| Crystal | Space group | Theory | Volume [Å³/atom] | experiment |
|---|---|---|---|---|
| CoIn | Pm-3m | MS2 | 14.9 | - |
| LaNiO3 | R-3c | MACE-MPA-0 (machine-learned potential) | 11.9 | volume 11.30 Å³/atom (diffraction) |